[r2SCAN] Ti3MoN2 [Imm2], -1.5% uniaxial strain along [001]: largest N–ligand distance in the first coordination shell = 2.106 Å, mean transverse normal strain = 0.384 %
[r2SCAN] hexagonal WNbS4 [#187], in the WReS4 lattice: computed band-gap energy = 0.0 eV
[PBE] cubic diamond (carbon), biaxial ε∥ = +3%, (110) plane: average volume per atom = 6 Å3/atom; vs experiment: unstrained C (Fd-3m): volume 5.67 Å³/atom (283 K, diffraction)
[PBE+U] rhombohedral Pb4CrV3O13 [#160]: net magnetic moment μ = 0.1 μB per atom
[PET-OMat-S (machine-learned potential)] rhombohedral CuFeSe2 (copper iron selenide) [#166], initial symmetry R-3m: average volume per atom = 17 Å3/atom; vs experiment: CuFeSe2 (P-42c): volume 21.12 Å³/atom (diffraction)
[GW (G0W0@PBE)] galena (lead sulfide) [#225], +3.6% [111] uniaxial strain, lateral dimensions fixed: computed band-gap energy = 0.7 eV; vs experiment: unstrained PbS (Fm-3m): band gap 0.4 eV (bulk)
[PET-OMAD-S (machine-learned potential)] cuprite-type silver oxide [#224]: elastic tensor component C11 = 79.62 GPa, elastic tensor component C12 = 86.72 GPa, elastic tensor component C44 = -2.70 GPa
[PET-OMAD-S (machine-learned potential)] HgSiO3 [C2/m], at 6 GPa: average volume per atom = 11 Å3/atom
[PBE+U] monoclinic FeNiW2O8 [#12]: formation energy per atom = -1.9 eV/atom
[PBEsol] trigonal TaW2Mo2C5 [#156]: average volume per atom = 10 Å3/atom
[PBEsol] trigonal SnO2 (tin dioxide) [#154], in the TiO2 lattice: min. optical phonon freq. at Γ (imag. as negative) = 79.62 1/cm
[PBEsol] orthorhombic Ga4AlAs4Sb [#44], under uniaxial strain of -1.2% in the [001] direction: computed minimum direct band gap = 0.325 eV
[MACE-MPA-0 (machine-learned potential)] tetragonal Y2CuS4 [#139]: average volume per atom = 20 Å3/atom
[PBE+D3(BJ)] tetragonal AlPS4 (aluminum thiophosphate) [#112], biaxial ε∥ = +1.6%, (001) plane: min. optical phonon freq. at Γ (imag. as negative) = 71.32 1/cm, mean electronic dielectric constant ε∞ = 4.690, n_avg (long-wavelength limit, mean over directions) = 2.166, optical anisotropy Δn (ne − no) = -0.028
[LDA] wurtzite beryllium telluride [#186], under uniaxial strain of -0.75% in the [11-20] direction: average volume per atom = 21 Å3/atom
[r²SCAN+D3(BJ)-ATM+SOC] cubic sodium tantalate, at 8 GPa: conduction-band effective mass = 0.41 mₑ
[PBEsol] monoclinic VMo3C2 [#7]: formation energy per atom = -0.3 eV/atom
[r2SCAN] cubic ReO3 [Pm-3m], +1% uniaxial strain along [001] (remark: without LO-TO splitting): maximum zone-center phonon frequency (no LO-TO splitting) = 686 1/cm
[PBEsol] YAgOS [P3m1]: directionally averaged hole effective mass (harmonic mean) = 0.956 mₑ
[PBE] Ta3NbC4 [Pm-3m], +0.8% biaxial strain in the (001) plane: density = 12.50 g/cm^3, mean nearest-neighbour distance = 2.228 Å, minimum first-shell distance around Ta = 2.228 Å, largest Ta–ligand distance in the first coordination shell = 2.257 Å, ε⊥ (normal to the (001) plane) = -0.506 %
[PBE+rVV10L] ZrNiSi2 [Pmn21], -1.6% biaxial strain in the (001) plane: N(E) within ~0.2 eV of EF = 0.311 states/eV per atom
[optB88-vdW] hexagonal WSn3Te8 [#187]: formation energy per atom = 0.1 eV/atom
[SevenNet-l3i5 (machine-learned potential)] tetragonal Pb3S2Se [#139] (remark: without LO-TO splitting): maximum zone-center phonon frequency (no LO-TO splitting) = 175 1/cm
[CHGNet 0.3.0 (machine-learned potential)] Hf2ZrS2Se4, sheet, +2.25% uniaxial strain in its plane, at right angles to a shortest lattice vector, other dimensions held: E_strained − E_unstrained = 1.773 meV/atom, uniaxial stress (tension positive) = 0.611 N/m